NaCd4P3 in R-3m, (11-20) surface, 8.6 Å film / hybrid DFT (HSE06) / theoretical smallest direct gap: 1.102 eV
CaNiPt3O8 in No. 166 / r²SCAN+rVV10 / largest spin moment on one atom: 1.700 μB
TaNi2S3 in No. 11, sheet, 2 layers / MS-PBEl / work function: 5.23 eV
LaPt4CuGa2 in R-3m, (11-20) surface, 10.6 Å film / rev-vdW-DF2 (remark: doubtful: it includes the strain energy of another functional's geometry) / surface energy: 1.47 J/m2
Be2H4BNO3F2 in R3 / DD-PBE0 / theoretical widest gap near the Fermi level: 10.90 eV / theoretical gap between filled and empty levels: 10.90 eV; vs measured: Be2H4BNO3F2 (R32): optical gap 8.12 eV (UV absorption edge)
TaNbNi2Si4 in No. 99 / MACE-MPA-0 (machine-learned potential) / volume: 13.9 Å³/atom
CuCNS in P63mc, Ga substituting for Cu, 1 in 8 / optPBE-vdW (remark: doubtful: it includes the strain energy of another functional's geometry) / substitution energy: 0.51 eV
FePd4Co2Pt2 in No. 12 / EAM (force field) / shear modulus (Hill average): 66.24 GPa / Young's modulus (Hill average): 180.3 GPa / highest zone-centre vibration of the computed cell: 240.6 cm⁻¹ / energy of mixing from FePd4Pt4 and FePd4Co4 in the C2/m structure: -21.68 meV/atom / Poisson's ratio (Hill average): 0.361 / longitudinal speed of sound in a polycrystal: 4.775 km/s
InGaSb2(110) slab in No. 122, 11.2 Å film / WC / ionization energy: 4.44 eV
Mo3VS6Se2 in No. 8, neutral Se vacancy (Vac_Se) (site 2 of 2), 24-atom cell, from the pure elements / DFT (LDA) (remark: doubtful: it includes the strain energy of another functional's geometry) / defect formation energy: 3.12 eV
Sn3PtS6Te2 in No. 8, neutral S vacancy (V_S) (site 1 of 4), 24-atom cell, from the pure elements / BLYP (remark: doubtful: it includes the strain energy of another functional's geometry) / defect formation energy: 1.52 eV
Ir2AgZn9 in No. 123 / TASK / density of states within about 0.4 eV of the Fermi level: 0.259 states/eV per atom
SrLa2Cu6 in No. 191 / DFT (r2SCAN) / energy of formation: -0.14 eV/atom
ScZrIrAg in No. 216 / DFT (PBEsol) / bulk modulus: 150 GPa
ScPS4, Sn-on-Sc substitution (Sn_Sc) in a sheet, 1 in 6 / DFT (r2SCAN) / electron affinity: 5.58 eV
Ti2Rh in I4/mmm / hybrid DFT (HSE06) / density of states within about 0.4 eV of the Fermi level: 0.356 states/eV per atom
Ti2VGe2(101) slab in No. 127, 6.2 Å film / PET-OMat-S (machine-learned potential) / surface energy: 1.98 J/m2
Cs3Cl2Br in P-3m1 / LAK (remark: doubtful: it includes the strain energy of another functional's geometry) / energy of formation: -2.25 eV/atom
PbBi3Fe3TiO12 in No. 1, neutral O vacancy (V_O) (site 12 of 12), 40-atom cell, from the pure elements / vdW-DF-cx (remark: not the ground state; doubtful: it includes the strain energy of another functional's geometry) / defect formation energy: 3.88 eV
PtAgBi6 in No. 148 / PET-MAD-S 1.6 (machine-learned potential) (remark: doubtful: it relaxed to a cell whose proportions differ from the given one's by over 8%) / shear modulus (Hill average): 11.83 GPa / Young's modulus (Hill average): 32.91 GPa / elastic constant C11: 74.93 GPa / elastic constant C12: 59.47 GPa / elastic constant C13: 40.94 GPa / elastic constant C33: 49.32 GPa
Bi2SbSe3 in No. 164, As-on-Bi substitution (As_Bi) (site 2 of 2), 1 in 12 / PET-OMAD-S+D3(BJ) (machine-learned potential) / substitution energy: 0.76 eV
La2Ir6Zn in No. 164 / hybrid DFT (HSE06) (remark: doubtful: it includes the strain energy of another functional's geometry) / energy of formation: -0.38 eV/atom
Mg2Hf2Ti(110) slab in No. 139, 6.4 Å film / DFT (LDA) / density of states within about 0.2 eV of the Fermi level: 1.293 states/eV per atom
Ni6AgIn4Bi in No. 44 / DFT (r2SCAN) / density of states within about 0.4 eV of the Fermi level: 0.506 states/eV per atom
AgCuSnTe3 in P21/m, neutral Cu vacancy, 24-atom cell, from the pure elements / DFT (r2SCAN) (remark: doubtful: the cells may differ in a second way, such as a distortion that only some of them made, so their differences needn't come from the stated change) / defect formation energy: 0.36 eV
Ti2NbSi2 in P4/mbm, Mn substituting for Ti, 1 in 12 / HSE03 / density of states within about 0.4 eV of the Fermi level: 0.411 states/eV per atom / spin polarisation near the Fermi level: 4.75 % / net spin moment of the cell: 2.714 μB / largest spin moment on one atom: 3.773 μB
Zr5SnGe2 in No. 69 / OFR2 / density of states within about 0.4 eV of the Fermi level: 0.969 states/eV per atom
CsTlTeSe2(010) slab in No. 12, 10.7 Å film / hybrid DFT (HSE06) / electron affinity: 2.65 eV
MgSn3O4, neutral Mg vacancy (V_Mg) in a sheet, 32-atom cell / DFT (PBEsol) (remark: doubtful) / electron affinity: 4.78 eV
Ni2AuIn2 in No. 127 / MACE-MPA-0 (machine-learned potential) / energy of formation: -0.11 eV/atom
Zr6RuBi2 in No. 157, Ta-on-Zr substitution (Ta_Zr) (13-fold site), 1 in 18 / r²SCAN-L (remark: doubtful: it includes the strain energy of another functional's geometry) / substitution energy: 1.45 eV
NbSn3S8, Ta-on-Nb substitution (Ta_Nb) in a sheet, 1 in 4 / DFT (PBEsol) / substitution energy: -0.21 eV